compound; space group; system; functional; remark; volume per atom [Å3/atom]; observed
CdxZn1−xSe (x = 0.25); P6_3mc, hexagonal; chemically disordered alloy; r2SCAN+rVV10; -; 24; -
SrON; I4/mmm, tetragonal; chemically disordered alloy; DFT (r2SCAN); -; 15; -
triclinic Po1 S1; P1, triclinic; -; r2SCAN+rVV10; -; 29; -
ZrxPo1−xO2 (x = 0.257); Fm-3m, cubic; chemically disordered alloy; DFT (r2SCAN); The cell didn't keep the structure that is given, since its atoms moved up to 0.9 Å from their sites, so its values are those of a distorted form; 14; -
tetragonal La2 O2 Te1; I4/mmm, tetragonal; -; DFT (r2SCAN); -; 22; volume 22.26 Å³/atom (diffraction)
(MnxCr1−x)2B (x = 0.25); I4/mcm, tetragonal; chemically disordered alloy; DFT (r2SCAN); -; 9; -
monoclinic Ag2 Cl8 Rh1 Tl1; P2/m, monoclinic; -; r2SCAN+rVV10; -; 23; -
trigonal Bi2 S5 Sr2; P-3m1, trigonal; -; r2SCAN+rVV10; -; 27; -